compound	space group	case	theory	remark	result	experimental value
PbTa3	Pm-3n	-	WC	doubtful	N(E) within ~0.4 eV of EF 0.881 states/eV per atom	-
ZrHf3S8	P2/m	atomically thin sheet, 2 layers	DFT (LDA)	-	E_vac − E_CBM 5.56 eV	-
beta-silicon nitride	P6_3/m	-	r2SCAN+D4	-	computed smallest direct gap 5.179 eV	Si3N4 (cubic spinel, Fd-3m): band gap = 4.8 eV (powder, soft X-ray absorption and emission spectroscopy)
Sc2GaN3	Cmc21	(100) surface, 16.1 Å film	hybrid DFT (HSE06)	-	ionisation energy 3.40 eV	-
vacancy-ordered double perovskite cesium tellurium iodide	-	(111) facet, 20.1 Å film	DFT (PBEsol)	-	mean nearest-neighbour (NN) spacing 3.173 angstrom; extent of the slab's atomic coordinates along the surface normal 16.76 angstrom; shortest interatomic distance d_min 2.923 angstrom	-
Ge7C	P-43m	-	GFN1-xTB (tight binding)	-	computed Eg 0.00 eV	-
Al2GaInP4	R3m	(11-20) facet, 7.9 Å film	DFT (PBEsol)	-	E_surf 0.83 J/m^2	-
rutile-type tungsten dioxide	-	(100) facet, 7.5 Å film	DFT (PBEsol)	-	N(E) within ~0.2 eV of EF 0.394 states/eV per atom	-
Nb2CN	P3m1	(11-20) facet, 4.9 Å film	DFT (PBEsol)	-	E_surf 1.58 J/m^2	-
PbSrF4	R-3m	-	SevenNet-0 (machine-learned potential)	-	G_Hill 27.49 GPa; polycrystalline Young's modulus (Hill) 71.81 GPa; second-order elastic constant C11 98.52 GPa; second-order elastic constant C12 43.60 GPa; second-order elastic constant C13 44.69 GPa; second-order elastic constant C33 92.27 GPa	-
WSeTe	Cm	neutral tellurium vacancy (site 2 of 4), 24-atom cell, from the pure elements	rVV10	-	energy of formation 2.60 eV	-
In3Ga5Se8	Cm	sheet, 2 layers	PBE0@PBE	doubtful	E_vac − E_CBM 3.66 eV	-
CdMgSn2O4	-	atomically thin sheet	DFT (PBEsol)	doubtful	E_vac − E_CBM 3.48 eV	-
carrollite (copper cobalt sulfide)	-	-	DFT (PBEsol)	-	N(E) within ~0.4 eV of EF 0.485 states/eV per atom	-
SnCd4SiO8	F-43m	-	SevenNet-0 (machine-learned potential)	-	formation energy from the elements -1.49 eV/atom	-
mohite (dicopper tin trisulfide)	-	(010) facet, 11.4 Å film	DFT (PBEsol)	-	E_vac − E_CBM 4.85 eV	-
Al3GaN4	P-42m	neutral aluminum vacancy (site 1 of 2), under -3% of biaxial strain in the (001) plane, 32-atom cell	DFT (PBEsol)	-	average outward displacement of the defect's nearest neighbors 0.172 angstrom; maximum host-atom displacement 0.173 angstrom	-
Ta3Ge5Si	C2	-	DFT (PBEsol)	-	N(E) within ~0.2 eV of EF 0.367 states/eV per atom	-
berndtite (tin disulfide)	P-3m1	atomically thin sheet, 1 layer	PBE+D3	doubtful: it includes the strain energy of another functional's geometry	formation energy from the elements -0.41 eV/atom	-
In2YN3	Immm	(010) facet, 4.8 Å film	PBE0@PBE	-	ionisation energy 4.97 eV	-
Ta2VC3	C2/c	(010) surface, 9.3 Å film	DFT (PBEsol)	-	E_surf 3.32 J/m^2	-
In7Bi	P-6m2	-	DFT (PBE)	doubtful: the k-mesh, or the interpolation on it, may be too coarse	N(E) within ~0.4 eV of EF 0.509 states/eV per atom	-
Sn2In	P2_1	(100) facet, 8.9 Å film	DFT (PBE)	-	vacuum work function 3.85 eV	-
cadmium silicon phosphide	P3m1	-	DFT (LDA)	-	N(E) within ~0.4 eV of EF 0.275 states/eV per atom	-